DFT results

formula	symmetry	system	method	remark	mean atomic volume [Å³ per atom]	experiment
orthorhombic Cu1 P1 Se1	Pmn2<sub>1</sub>, orthorhombic	-	r2SCAN-L	-	18.0	-
zircon-type lutetium phosphate	I4<sub>1</sub>/amd, tetragonal	-	DFT (PBEsol)	-	11.5	volume 11.45 Å³/atom (diffraction)
RuTiAl	I4mm	-	HISS	-	14.4	-
YTiInGa	F-43m	-	MACE-MPA-0 (machine-learned potential)	not the ground state	21.6	-
tetragonal Al1 As5 Ga2 Tl2	I-4m2, tetragonal	-	r2SCAN meta-GGA	-	25.7	-
rhombohedral Cd4 S2 Se1 Te1	R3m, rhombohedral	+1.5% uniaxial strain parallel to [1-100]	Stillinger-Weber (force field)	-	27.8	-
triclinic Al2 Ba2 Ga2 S3 Se5	P1, triclinic	-	r2SCAN+D4	-	27.6	-
orthorhombic Ag8 Cu1 Ni1	Cmmm, orthorhombic	-	r2SCAN meta-GGA	-	16.0	-